Simulation summary

| Formula | Space group | Case | Theory | Remark | Result | lab value |
|---|---|---|---|---|---|---|
| 4H-carborundum | P63mc | Sb substituting for Si (site 2 of 2), 1-in-16 replacement | PBE+rVV10L | - | calculated largest energy gap near the Fermi level 2.013 eV; calculated highest occupied to lowest unoccupied eigenvalue gap 0.000 eV | undoped SiC (4H, P63mc): band gap 3.27 eV |
| ZnMg2CdO4 | Pm | neutral vacancy on the Mg sublattice (site 2 of 2), 32-site supercell | PBEsol | - | calculated largest energy gap near the Fermi level 1.423 eV; calculated highest occupied to lowest unoccupied eigenvalue gap 0.000 eV | - |
| Zn2Cd2SeTe3 | Pmm2 | neutral Te-on-Se antisite, 32-site supercell | PBE0@PBE | - | calculated largest energy gap near the Fermi level 2.073 eV; calculated highest occupied to lowest unoccupied eigenvalue gap 2.073 eV | - |
| AlGaN2 | Pmc21 | Hg substituting for Ga, 1-in-8 replacement | B3LYP | - | calculated largest energy gap near the Fermi level 2.816 eV; calculated highest occupied to lowest unoccupied eigenvalue gap 0.977 eV; net spin magnetisation per cell 1 μB; largest local spin magnetic moment μ_spin 0.252 μB | - |
| A-type yttrium(III) oxide | - | neutral vacancy on the O sublattice (6-fold site), 30-site supercell | HSE06 | - | calculated largest energy gap near the Fermi level 3.126 eV; calculated highest occupied to lowest unoccupied eigenvalue gap 2.224 eV | undoped Y2O3 (bixbyite, Ia-3): band gap 5.5 eV |
| GeSi3O8 | C2/m | Ag substituting for Si (site 2 of 2), 1-in-9 replacement | vdW-DF | - | calculated largest energy gap near the Fermi level 2.590 eV; calculated highest occupied to lowest unoccupied eigenvalue gap 0.330 eV | - |
| AlSc4N5 | Immm | O substituting for N (site 2 of 3), 10% O doping | LDA | - | calculated largest energy gap near the Fermi level 0.349 eV; calculated highest occupied to lowest unoccupied eigenvalue gap 0.000 eV | - |
| AlGa2As3 | Imm2 | neutral Ga self-interstitial, 30-site supercell | BLYP | - | calculated largest energy gap near the Fermi level 0.611 eV; calculated highest occupied to lowest unoccupied eigenvalue gap 0.000 eV | - |
| S (elemental sulfur) | P3121 | neutral interstitial O, 24-site supercell | HSE06@PBE | - | calculated largest energy gap near the Fermi level 2.917 eV; calculated highest occupied to lowest unoccupied eigenvalue gap 2.917 eV | undoped S (native sulfur, Fddd): band gap 2.6 eV (approximate) |
| Be4TeO7 | F-43m | - | HSE06@PBE | doubtful | calculated largest energy gap near the Fermi level 3.297 eV | - |
| K2PtCl4 (potassium chloroplatinite) | P4/mmm | neutral vacancy on the K sublattice, 28-site supercell | WC | - | calculated largest energy gap near the Fermi level 1.839 eV; calculated highest occupied to lowest unoccupied eigenvalue gap 0.000 eV | - |
| BN (boron nitride) | - | Si substituting for B in a sheet, 11.1% Si doping | HSEsol | - | calculated largest energy gap near the Fermi level 2.720 eV; calculated highest occupied to lowest unoccupied eigenvalue gap 2.720 eV; net spin magnetisation per cell 1 μB; largest local spin magnetic moment μ_spin 0.255 μB | - |
| AlGaAs2 | P1 | Mg substituting for Al (site 1 of 3), 1-in-6 replacement | PBE | - | calculated largest energy gap near the Fermi level 0.654 eV; calculated highest occupied to lowest unoccupied eigenvalue gap 0.000 eV | - |
| Al3Ga2As5 | Cm | - | mBJ | - | calculated largest energy gap near the Fermi level 1.875 eV; calculated highest occupied to lowest unoccupied eigenvalue gap 1.875 eV | - |
| Zn2SrP2 | P-3m1 | - | GLLB-SC | - | calculated largest energy gap near the Fermi level 1.529 eV; calculated highest occupied to lowest unoccupied eigenvalue gap 1.529 eV | band gap 1.7 eV (powder, diffuse reflectance) |
| rhombohedral SbI3 | R-3 | Si substituting for Sb, under -0.5% of biaxial strain in the (0001) plane, 1 in 8 | LDA | doubtful: the moment doesn't fit the electron count, so bands are partly filled on this k-mesh | calculated largest energy gap near the Fermi level 1.307 eV; calculated highest occupied to lowest unoccupied eigenvalue gap 0.073 eV | undoped SbI3 (R-3): band gap 2.3 eV |
| TiSiC2 | Cm | - | HSE06 | - | calculated largest energy gap near the Fermi level 1.215 eV; calculated highest occupied to lowest unoccupied eigenvalue gap 1.215 eV | - |
| Al3InO6 | R3 | - | PBE | - | calculated largest energy gap near the Fermi level 3.561 eV; calculated highest occupied to lowest unoccupied eigenvalue gap 3.561 eV | - |
| Al2ScIn3N6 | P31m | Mg substituting for In, 1-in-9 replacement | AM05 | - | calculated largest energy gap near the Fermi level 1.575 eV; calculated highest occupied to lowest unoccupied eigenvalue gap 0.000 eV | - |
| Ga3PAs2 | P3m1 | neutral P-on-As antisite (site 1 of 2), under -0.75% of biaxial strain in the (0001) plane ({111} on the underlying cubic axes), 24-atom cell | HSE06@PBE | - | calculated largest energy gap near the Fermi level 1.426 eV; calculated highest occupied to lowest unoccupied eigenvalue gap 1.426 eV | - |
| MgCa3LiB3N6 | R-3m | - | PBEsol | - | calculated largest energy gap near the Fermi level 2.052 eV; calculated highest occupied to lowest unoccupied eigenvalue gap 2.052 eV | - |
| LiAlH4 (LAH) | Cmm2 | neutral vacancy on the H sublattice (site 1 of 2), biaxially strained by +0.75% in the (110) plane, cell of 48 atoms | PBEsol | - | calculated largest energy gap near the Fermi level 3.037 eV; calculated highest occupied to lowest unoccupied eigenvalue gap 0.218 eV | - |
| Zn4S3Se | Amm2 | - | HSE06+D3(BJ) | - | calculated largest energy gap near the Fermi level 2.970 eV; calculated highest occupied to lowest unoccupied eigenvalue gap 2.970 eV | - |
| AlGaCu2O4 | P-3m1 | Ge substituting for Al, -1.2% biaxial strain in the (0001) plane, 1/4 doping | PBEsol | - | calculated largest energy gap near the Fermi level 0.795 eV; calculated highest occupied to lowest unoccupied eigenvalue gap 0.000 eV | undoped CuAl0.5Ga0.5O2 (alloy, R-3m): band gap 2.84 eV (optical absorption) |
| ZnSnAsP | Cc | neutral O interstitial, 32-atom cell | PBEsol | - | calculated largest energy gap near the Fermi level 0.405 eV; calculated highest occupied to lowest unoccupied eigenvalue gap 0.405 eV | - |
| WMo3S8 | Pmm2 | neutral S vacancy (site 2 of 4), 24-atom cell | PBE+D3(BJ) | - | calculated largest energy gap near the Fermi level 0.283 eV; calculated highest occupied to lowest unoccupied eigenvalue gap 0.283 eV | - |
| ZnCdSe2 | P-4m2 | - | HSE06@PBE | - | calculated largest energy gap near the Fermi level 1.704 eV; calculated highest occupied to lowest unoccupied eigenvalue gap 1.704 eV | ZnCdSe2 (alloy, F-43m): band gap 2.1 eV (experimental value quoted from Adachi's 2009 compilation) |
| SiCO4 | C2221 | N substituting for O (site 1 of 2), 6.25% N doping | HSE06@PBE | - | calculated largest energy gap near the Fermi level 4.628 eV; calculated highest occupied to lowest unoccupied eigenvalue gap 3.044 eV; net spin magnetisation per cell 1 μB; largest local spin magnetic moment μ_spin 0.294 μB | - |
| NaCl-type silver monochloride | - | - | GFN1-xTB (tight binding) | - | calculated largest energy gap near the Fermi level 1.878 eV; calculated highest occupied to lowest unoccupied eigenvalue gap 1.878 eV | band gap 3.2 eV (298 K) |
| WMoS3Se | P3m1 | - | PBE+D3(BJ) | - | calculated largest energy gap near the Fermi level 0.739 eV; calculated highest occupied to lowest unoccupied eigenvalue gap 0.739 eV | - |
| Cd5S3Se2 | R3m | - | PBE0@PBE | - | calculated largest energy gap near the Fermi level 2.114 eV; calculated highest occupied to lowest unoccupied eigenvalue gap 2.114 eV | - |
| HfZrSi2O8 | I-4m2 | Sb substituting for Si (site 2 of 2), 25% Sb | HSE06 | doubtful: a missing or small moment may come from starting with too little spin, or none | calculated largest energy gap near the Fermi level 2.451 eV; calculated highest occupied to lowest unoccupied eigenvalue gap 0.000 eV; net spin magnetisation per cell 0.000 μB; largest local spin magnetic moment μ_spin 0.000 μB | - |